Computed values

- K2CdF2I2 (P4/mmm, No. 123): SevenNet-l3i5+D3(BJ) (machine-learned potential) (remark: without LO-TO splitting) highest zone-center phonon frequency 279 cm-1
- trigonal Te (P3121), +1.5% biaxial strain in the (11-20) plane: r2SCAN+D3(BJ) (remark: without LO-TO splitting) highest zone-center phonon frequency 139 cm-1; vs measured: unstrained Te (hexagonal (trigonal) tellurium, P3121): highest zone-centre phonon = 141.1 cm⁻¹ (Raman)
- GeSi7 (Pm, No. 6): DFT-r2SCAN (remark: without LO-TO splitting) highest zone-center phonon frequency 507 cm-1
- PbF2 (Fm-3m): DFT-PBEsol (remark: without LO-TO splitting) highest zone-center phonon frequency 251 cm-1; vs measured: highest zone-centre phonon = 257 cm⁻¹ (300 K, Raman scattering)
- SrSi2 (P-3m1, No. 164): DFT-PBE (remark: without LO-TO splitting) highest zone-center phonon frequency 402 cm-1
- LiScCoH5 (P4/nmm, No. 129), (001) biaxial strain, ε = +3%: PET-OMat-S (machine-learned potential) (remark: without LO-TO splitting) highest zone-center phonon frequency 1736 cm-1
- cubic SrTiO3: DFT-PBEsol (remark: without LO-TO splitting) highest zone-center phonon frequency 533 cm-1; vs measured: highest zone-centre phonon = 544 cm⁻¹ (cubic perovskite, single crystal, 300 K, infrared ellipsometry)
- Li2SnMoO6 (R3, No. 146): DFT-PBE (remark: without LO-TO splitting) highest zone-center phonon frequency 800 cm-1
- KF (Fm-3m, No. 225): PBEsol+D3(BJ) (remark: without LO-TO splitting) highest zone-center phonon frequency 206 cm-1; vs measured: highest zone-centre phonon = 185.8 cm⁻¹
- WMoS4 (P-6m2): rev-vdW-DF2 (remark: without LO-TO splitting) highest zone-center phonon frequency 459 cm-1
- Na2LiAlH6 (Fm-3m): DFT-PBEsol (remark: without LO-TO splitting) highest zone-center phonon frequency 1647 cm-1
- ZnGeN2 (P3m1, No. 156), (0001) biaxial strain, ε = +2.25%: DFT-PBEsol (remark: without LO-TO splitting) highest zone-center phonon frequency 748 cm-1; vs measured: unstrained ZnGeN2 (Pna21): highest zone-centre phonon = 785.9 cm⁻¹ (single crystal, polarized micro-Raman)
- B2 NiAl, +1.6% biaxial (110) strain at constant perpendicular cell length: PET-MAD-S 1.6 (machine-learned potential) (remark: without LO-TO splitting) highest zone-center phonon frequency 295 cm-1
- In2AlNAs2 (Imm2, No. 44): PET-MAD-S 1.6 (machine-learned potential) (remark: without LO-TO splitting) highest zone-center phonon frequency 446 cm-1
- RuGe2 (Fm-3m, No. 225), lattice parameters set to RuCu2 values: DFT-PBEsol (remark: without LO-TO splitting) highest zone-center phonon frequency 233 cm-1
- WTeO6 (P4/mmm, No. 123): MACE-MPA-0 (machine-learned potential) (remark: without LO-TO splitting) highest zone-center phonon frequency 798 cm-1
- Al5GaP6 (P31m, No. 157), (0001) biaxial strain, ε = -0.8%: PET-MAD-S 1.6 (machine-learned potential) (remark: without LO-TO splitting) highest zone-center phonon frequency 446 cm-1
- Ge2SeTe (P4/mmm, No. 123), external pressure of 2 GPa: DFT-PBEsol (remark: without LO-TO splitting) highest zone-center phonon frequency 119 cm-1
- HfSnSO (P3m1, No. 156): SevenNet-0 (machine-learned potential) (remark: doubtful: it relaxed to a cell whose proportions differ from the given one's by over 8%; without LO-TO splitting) highest zone-center phonon frequency 446 cm-1
- SiGe (P2_1/m, No. 11), (001) biaxial strain, ε = +1.2%: GFN1-xTB (tight binding) (remark: without LO-TO splitting) highest zone-center phonon frequency 410 cm-1; vs measured: Si0.5Ge0.5 (diamond-type random alloy, Fd-3m): highest zone-centre phonon = 490 cm⁻¹ (film, 300 K, Raman scattering)
- antifluorite Na2S (Fm-3m), +0.8% biaxial strain in the (001) plane: DFT-PBE (remark: without LO-TO splitting) highest zone-center phonon frequency 194 cm-1
- Y2RhZn (P4/mmm), +1.5% biaxial strain in the (001) plane: DFT-PBE (remark: without LO-TO splitting) highest zone-center phonon frequency 182 cm-1
- Mo2Ni (Fm-3m): EAM (force field) (remark: without LO-TO splitting) highest zone-center phonon frequency 230 cm-1
- LiBGeO4 (I-4, No. 82): DFT-PBE (remark: without LO-TO splitting) highest zone-center phonon frequency 890 cm-1
- MgAg (Pm-3m, No. 221): DFT-r2SCAN (remark: without LO-TO splitting) highest zone-center phonon frequency 207 cm-1
- Ga2AlAs2Sb (P3m1, No. 156), uniaxially strained by +0.5% along [11-20]: DFT-r2SCAN (remark: without LO-TO splitting) highest zone-center phonon frequency 335 cm-1
- In2B5P7 (R3m, No. 160): PET-OMAD-S (machine-learned potential) (remark: without LO-TO splitting) highest zone-center phonon frequency 790 cm-1
- GeHfO4 (Cmmm, No. 65): SevenNet-0 (machine-learned potential) (remark: without LO-TO splitting) highest zone-center phonon frequency 767 cm-1
- MgSnN2 (R3m, No. 160): PET-OMAD-S (machine-learned potential) (remark: without LO-TO splitting) highest zone-center phonon frequency 663 cm-1
- Pb3CGe2 (I-4m2, No. 119): DFT (LDA) (remark: without LO-TO splitting) highest zone-center phonon frequency 403 cm-1
- PbZnTe2 (P3m1, No. 156): rVV10 (remark: without LO-TO splitting) highest zone-center phonon frequency 165 cm-1
- Li2MgPb (P6_3/mmc, No. 194): MACE-MPA-0 (machine-learned potential) (remark: without LO-TO splitting) highest zone-center phonon frequency 352 cm-1